{"compound": "LaTi4N6", "space_group": "Cmcm", "method": "r2SCAN", "ρ_calc [g/cm^3]": 5.70, "decomposition energy ΔEd (compound minus competing phases) [meV atom⁻¹]": 7, "cohesive energy Ec [eV/atom]": 6.42, "total density of states (TDOS) at EF [per eV per atom]": 0.22}
{"compound": "NaCa3MgFeSi4O14", "space_group": "P1, No. 1", "method": "derived from displacements and Berry phases for the dielectric response (r2SCAN+U)", "mean polar phonon frequency [cm-1]": 110}
{"compound": "Co2(CO3)(OH)2", "space_group": "P21/c", "method": "r2SCAN+U", "bulk modulus K [GPa]": 91}
{"compound": "Hf2CuGe2", "space_group": "P4/mbm, No. 127", "method": "r2SCAN", "G [GPa]": 80, "Young's modulus [GPa]": 202}
{"compound": "barium triselenide", "space_group": "Aea2, No. 41", "method": "r2SCAN+rVV10", "calculated bandgap [eV]": 0.7, "lab value": "BaSe3 (P-421m): band gap 1.6 eV (powder, optical absorption edge)"}
{"compound": "K2Sb4S7", "space_group": "C2/c, No. 15", "method": "HSE06 with spin-orbit coupling", "Eg,dir − Eg (HSE06+SOC) [eV]": 0.23, "SOC-induced band gap narrowing (HSE06) [eV]": 0.02}
{"compound": "Sr2Au3As", "space_group": "Imm2, No. 44", "method": "r2SCAN+rVV10, from the optical spectrum", "ħω_p (Drude) [eV]": 3.65}
{"compound": "ZrIr", "space_group": "Cmcm, No. 63", "method": "r2SCAN, from the Fermi surface", "average plasma frequency ωp [eV]": 4.26}
{"compound": "Zn2SnS4", "space_group": "I-4, No. 82", "method": "r2SCAN", "calculated smallest direct gap [eV]": 1.91}
{"compound": "Ba2SrUO6", "space_group": "P21/c", "system": "carriers: electrons", "method": "HSE06", "assured conduction-band density of states effective mass at the HSE06 level [m_0]": 10.70, "HSE06 Fermi surface complexity factor for electrons": 0.1, "assured HSE06 conduction-band complexity factor": 0.1, "HSE06 minimum direct CB1–CB2 splitting near the CBM [eV]": 0.00, "smallest vertical energy difference, up to 5 eV, between the electron band and the next band near the conduction band edge in HSE06 [eV]": 0.00}
{"compound": "SrHfO3", "space_group": "Pnma", "system": "temperature: 600", "method": "Boltzmann equation in the hybrid HSE06", "orientationally averaged κph at T = 600 K from the BTE with HSE06 force constants [W m-1 K-1]": 2.46, "lowest directional lattice thermal conductivity at 600 K from the Boltzmann transport equation with HSE06 [W m-1 K-1]": 2.45, "κL anisotropy (max/min) at 600 K from the HSE06 phonon BTE": 1.01, "phonon ⟨Γ/ω⟩ at 600 K (HSE06, BTE) [%]": 6.30, "ratio of coherences' conductivity κC to total lattice thermal conductivity at 600 K (Boltzmann equation, HSE06) [%]": 28.00}
{"compound": "Y7Rh3", "space_group": "P63mc, No. 186", "system": "(0001) surface plane", "method": "r2SCAN", "surface formation energy [J/m²]": 1.1}
{"compound": "Sr2In2O5", "space_group": "Pbcm, No. 57", "method": "r2SCAN", "E_f [eV/atom]": -2.3}
{"compound": "FeRh4Si2", "space_group": "R-3m, No. 166", "method": "r2SCAN", "G [GPa]": 95, "Young's modulus [GPa]": 250}
{"compound": "Li3ScIn4", "space_group": "R-3m, No. 166", "system": "(11-20) surface plane", "method": "r2SCAN", "surface formation energy [J/m²]": 0.8}
{"compound": "K2Sn2O3", "space_group": "I213, No. 199", "method": "r2SCAN+rVV10", "magnetic moment per atom [μB per atom]": 0.0}
{"compound": "TiGeSi", "space_group": "C2/c, No. 15", "method": "anisotropic Eliashberg theory in r2SCAN", "r2SCAN superconducting critical temperature from the anisotropic Eliashberg equations with any spin–orbit coupling (SOC) correction applied [K]": 0.0}
{"compound": "Be2Si2As3P", "space_group": "C2", "method": "PBEsol, with HSE06's band energies", "hole transport relaxation time τh [fs]": 150, "hole mobility along the highest-mobility axis (full matrix elements) [cm²/Vs]": 850, "abs(S) at nh = 10¹⁸ cm⁻³ (same model) [μV/K]": 380, "hole density-of-states effective mass (HSE06 bands) [m_0]": 0.54, "n-type weighted mobility μn(md*/m0)^(3/2) [cm²/Vs]": 200, "weighted hole mobility μ(m*_DOS/me)^(3/2) [cm²/Vs]": 250}
{"compound": "Ti6GaSb", "space_group": "Pm-3, No. 200", "method": "r2SCAN", "bulk modulus K [GPa]": 117}
{"compound": "Zr3Nb2Ge3", "space_group": "P63/mcm, No. 193", "method": "r2SCAN", "r.m.s. velocity on the Fermi surface [10⁵ m/s]": 2.94, "ħω_p,a [eV]": 2.04, "intraband plasma frequency for b-axis polarisation [eV]": 2.04, "ħω_p,c [eV]": 3.46}
{"compound": "Sm4RhIn", "space_group": "F-43m", "method": "anisotropic Eliashberg theory in PBEsol", "Tc obtained by solving the anisotropic Eliashberg equations [K]": 0.4}
{"compound": "MnNi3Ge2", "space_group": "P63/mmc, No. 194", "method": "r2SCAN", "G [GPa]": 57, "Young's modulus [GPa]": 152}
{"compound": "La3Sb2O", "space_group": "Pnma, No. 62", "method": "r2SCAN+rVV10", "ρ_calc [g/cm^3]": 6.34, "decomposition energy ΔEd (compound minus competing phases) [meV atom⁻¹]": 39, "cohesive energy Ec [eV/atom]": 5.58, "total density of states (TDOS) at EF [per eV per atom]": 0.61}
{"compound": "Ba2PrV3O11", "space_group": "P21/c, No. 14", "method": "r2SCAN+U with the gap of HSE06, with independent particles", "optical constant k of the film at 365 nm": 0.00, "index of refraction of the film at 365 nm": 2.09}